Simulation summary

formula; symmetry; system; method; remark; result; measured
ZrGeSi (110) surface; F222; 8.9-Å-thick slab; DFT (LDA); -; γ_surf 2.17 J/m²; -
zinc-blende GaSb; F-43m; (110) surface, 8.6 Å film; DFT-PBE; doubtful: it includes the strain energy of another functional's geometry; γ_surf 0.47 J/m²; -
ordered In0.5Ga0.5Se; P3m1; isolated sheet, 3L; r2SCAN+D3(BJ); doubtful; ionization energy 5.29 eV; -
HgPb3SeTe3; Amm2; -; DFT-PBEsol; -; softest optical mode frequency at q = 0 (negative if unstable) 24.94 cm⁻¹; -
ordered Hf0.5Zr0.5N (11-20) surface; P-6m2; 6.3-Å-thick slab; DFT-PBEsol; -; γ_surf 2.77 J/m²; -
nickel monosulfide (101) surface; P42/mmc; 5.7-Å-thick slab; DFT (LDA); -; work function 5.49 eV; -
A15 Nb3Al; Pm-3n; -; rVV10; -; near-Fermi-level density of states (DOS, window half-width ≈ 0.4 eV) 1.283 states/eV per atom; -
WHfC; P3m1; -; DFT-PBE; -; near-Fermi-level density of states (DOS, window half-width ≈ 0.4 eV) 0.412 states/eV per atom; -
WSSe; P-3m1; isolated sheet, 2L; DFT (LDA); -; calculated energy gap 0.99 eV; WSSe (P3m1): optical gap = 1.89 eV (film, 1 layer, 4 K, reflectance contrast and photoluminescence)
Si4CGe3; Amm2; neutral C_Si (next to 2 C), pure-element reservoirs, 32-atom supercell; PET-MAD-S 1.6 (machine-learned potential); -; formation energy E_f 3.72 eV; -
TaNb; -; (010) film, about 14 Å thick ({110} on the underlying cubic axes), with V for the outermost Nb; DFT-PBE; -; near-Fermi-level density of states (DOS, window half-width ≈ 0.2 eV) 1.488 states/eV per atom; -
PbSi3C4; P3m1; -; GLLB-SC; -; direction-averaged hole mass m_h (harmonic mean) 0.649 m_0; -
GaIn2N3 (11-20) surface; P3m1; 5.1-Å-thick slab; DFT-PBE; doubtful: it includes the strain energy of another functional's geometry; γ_surf 1.38 J/m²; -
ordered In0.6Ga0.4P; I-4m2; -; DFT (LDA); -; direction-averaged hole mass m_h (harmonic mean) 0.139 m_0; -
ordered Sn0.5Ge0.5O; P4/nmm; neutral Sn_Ge, pure-element reservoirs, 32-atom supercell; DFT-r2SCAN; doubtful: it includes the strain energy of another functional's geometry; formation energy E_f -0.69 eV; -
Pb3STe2 (10-10) surface; P-3m1; 15.6-Å-thick slab; DFT-PBEsol; doubtful: it includes the strain energy of another functional's geometry; γ_surf 0.41 J/m²; -
ordered Sc0.6Al0.4N; R-3m; O_N (next to 3 Al and 3 Sc), with 20% oxygen; DFT-PBEsol; doubtful; "M_tot per cell 0.120 μB; highest spin moment of any atom 0.025 μB"; -
Ca4Cd4AsP3Cl4; P-6m2; -; PBE+D4; -; average volume per atom 27.4 A^3/atom; -
Ga2AlIn3P3As3 (10-10) surface; P31m; 18.5-Å-thick slab; HSE06@PBE; -; ionization energy 5.12 eV; -
silver tetrathiophosphate (100) surface; Pmn21; 7.5-Å-thick slab; HSE06@PBE; -; electron affinity (EA) 3.22 eV; -
CuCoSi4 (11-20) surface; R-3m; 7.8-Å-thick slab; DFT-PBEsol; doubtful; near-Fermi-level density of states (DOS, window half-width ≈ 0.2 eV) 0.326 states/eV per atom; -
GaIn3Se3S; P3m1; neutral S_Se (site 1 of 3), pure-element reservoirs, 32-atom supercell; PBE+D3(BJ); doubtful; formation energy E_f -0.27 eV; -
Na2ZnHfO4; C2/m; (010) surface, 4.7 Å film; DFT-r2SCAN; -; γ_surf 1.82 J/m²; -
ordered W0.5Mo0.5O2; Cm; isolated sheet, 1-layer; PBE+D3(BJ); -; cleaving energy 0.46 J/m²; -